DFT results

compound & space group & system & theory & remark & result & measured \\
\hline
MgMoN2 & P63/mmc & -3% biaxial strain in the (10-10) plane & PBEsol & - & strain energy 34.46 meV per atom; mean biaxial stress (tension positive) -19.76 GPa & - \\
hexagonal AgZn$_{5}$ & P$\bar{6}$2m & - & r2SCAN & - & electronic density of states near the Fermi level (within about 0.4 eV) 0.168 states/eV per atom & - \\
rhombohedral Be$_{2}$Zn$_{3}$STe$_{4}$ & R3m & - & r2SCAN & - & formation energy from the elements -0.54 eV/atom & - \\
orthorhombic LaAgPt$_{2}$Zn$_{2}$ & Cccm & with the lattice vectors of LaAgPt$_{2}$Al$_{2}$ & PBEsol & without LO-TO splitting & highest optical phonon frequency at Γ 262 cm^-1 & - \\
NaHSe & P21/m & - & EV93 & - & average electron effective mass 0.34 m₀ & - \\
orthorhombic Ni$_{6}$FeSb & Cmmm & - & vdW-DF2 & - & formation energy from the elements 0.03 eV/atom & - \\
orthorhombic Cs$_{3}$Rb$_{3}$ZnHg$_{2}$Te$_{3}$ & Imm2 & - & r2SCAN & - & formation energy from the elements -0.82 eV/atom & - \\
rhombohedral Zr$_{2}$MnZn$_{3}$ & R$\bar{3}$m & - & optB86b-vdW & doubtful: it includes the strain energy of another functional's geometry & formation energy from the elements -0.23 eV/atom & - \\
hexagonal Ti$_{4}$GaIn & P$\bar{6}$m2 & - & r2SCAN & - & formation energy from the elements -0.30 eV/atom & - \\
rhombohedral V$_{4}$Mo & R$\bar{3}$m & pressure: 16 GPa & r2SCAN & - & relative volume change -6.598 % & - \\
AgCu8 & I4/mmm & +2.4% biaxial strain in the (001) plane, other dimensions held & HSEsol & doubtful: the k-mesh, or the interpolation on it, may be too coarse & electronic density of states near the Fermi level (within about 0.2 eV) 0.236 states/eV per atom & - \\
monoclinic CsKPdI$_{3}$Cl & Pm & - & HISS & - & m$_{h}$* (harmonic average over directions) 0.942 m₀; Hill shear modulus 4.76 GPa; Hill Young's modulus E$_{H}$ 12.13 GPa; highest Γ-point phonon frequency of the simulation cell 277.4 cm^-1; energy relative to the composition-weighted average of CsKPdCl$_{4}$ and CsKPdI$_{4}$ in their Pmmm forms 6.307 meV per atom; Voigt-Reuss-Hill Poisson ratio ν$_{VRH}$ 0.274 & - \\
NbTe2H & R3m & - & vdW-DF & - & theoretical minimum direct band gap 1.564 eV & - \\
rhombohedral Lu$_{3}$Se$_{2}$SF$_{3}$ & R32 & - & r2SCAN & without LO-TO splitting & highest optical phonon frequency at Γ 375 cm^-1 & - \\
Sr6Bi3IBr2 & C2/m & +4.5% biaxial strain in the (001) plane, other dimensions held & DD-RSH-CAM & - & theoretical energy gap 1.71 eV & - \\
AlGa3C2O2 & Fmm2 & - & SevenNet-l3i5 (machine-learned potential) & - & Hill shear modulus 64.69 GPa; Hill Young's modulus E$_{H}$ 167.6 GPa; highest Γ-point phonon frequency of the simulation cell 695.9 cm^-1; energy relative to the composition-weighted average of Al$_{2}$CO and Ga$_{2}$CO in their P$\bar{4}$m2 forms -13.52 meV per atom; Voigt-Reuss-Hill Poisson ratio ν$_{VRH}$ 0.295; speed of sound (longitudinal, polycrystalline) 6.716 km/s & - \\
tetragonal MgZnO$_{2}$ & P4/mmm & ε_[110] = -0.5%, uniaxial & HSE06 & - & theoretical minimum direct band gap 4.681 eV & MgZnO2 (alloy, P63mc): band gap 4.5 eV (film) \\
rhombohedral MgCd$_{2}$WO$_{6}$ & R3 & pressure: 5 GPa & r2SCAN & - & average volume per atom 11.2 A^3/atom & - \\
monoclinic KAgZn$_{3}$O$_{4}$ & Cm & - & r2SCAN+D4 & - & average electron effective mass 0.26 m₀ & - \\
monoclinic Na$_{2}$HgSiS$_{3}$Te & Cm & - & r2SCAN & - & formation energy from the elements -0.81 eV/atom & - \\
orthorhombic Cu$_{2}$ZnSiS$_{4}$ & Pmn2$_{1}$ & - & r2SCAN & - & ε$_{s}$ 8.8 & - \\
tetragonal In$_{2}$SnPb & I$\bar{4}$m2 & - & HSE06 & - & theoretical energy gap 0.00 eV & - \\
orthorhombic IrPtSi$_{2}$ & Pmn2$_{1}$ & - & r2SCAN & - & ρ$_{calc}$ 12.61 g cm⁻³; average distance from each atom to its closest neighbor 2.399 Å; length of lattice vector a 3.545 Å; b-axis lattice constant 5.446 Å; cell parameter along the c axis 6.049 Å; average distance from the Ir site to its 10 nearest neighbors 2.652 Å & - \\
tetragonal IrCu & P4mm & - & PBEsol & - & resistivity–mean free path product in the basal plane 7.352 10⁻¹⁶ Ω m²; c-axis resistivity scaling figure of merit (ρ$_{0λ}$) 14.91 10⁻¹⁶ Ω m²; Voigt-Reuss-Hill Poisson ratio ν$_{VRH}$ 0.315; speed of sound (longitudinal, polycrystalline) 4.850 km/s; polycrystalline shear wave velocity 2.523 km/s; θ$_{D}$ from the mean sound velocity 358.8 K & - \\
orthorhombic Rb$_{2}$VCl$_{3}$F & Immm & ε_[001] = +0.8%, uniaxial & HSE06 & not the ground state & wavenumber of the lowest-lying optical phonon at the Brillouin zone centre (negative if imaginary) 47.52 cm^-1 & - \\
cubic Au$_{3}$Cu & Pm$\bar{3}$m & (110)-plane biaxial strain: -1% & PET-MAD-S 1.6 (machine-learned potential) & - & average volume per atom 16.2 A^3/atom & unstrained Au3Cu (Pm-3m): volume 15.76 Å³/atom (diffraction) \\
Ge5Sn3 & R3m & - & MACE-MPA-0 (machine-learned potential) & - & average volume per atom 27.5 A^3/atom & - \\
rhombohedral Be$_{5}$STe$_{4}$ & R3m & (10$\bar{1}$0)-plane biaxial strain: -1% & PBEsol & - & strain energy 1.836 meV per atom; mean biaxial stress (tension positive) -1.460 GPa & - \\
HfTaNb & P3m1 & - & PBEsol+SOC & - & electronic density of states near the Fermi level (within about 0.2 eV) 1.283 states/eV per atom; average v$_{F}$ 2.984 10⁵ m/s & - \\
monoclinic K$_{2}$Cd$_{2}$OSe$_{2}$ & C2/m & (010)-plane biaxial strain: +1.5% & MS-PBEl & - & average volume per atom 27.6 A^3/atom & - \\
triclinic CuSeO$_{3}$ & P$\bar{1}$ & - & LDA+U & not the ground state & magnetic moment 0.20 μB per atom & CuSeO3 (Pnma): saturation moment per atom 0.14 μB (powder, magnetometry) \\
tetragonal Sc$_{4}$TiO$_{4}$ & I4/m & - & LDA & - & electronic density of states near the Fermi level (within about 0.2 eV) 0.629 states/eV per atom & - \\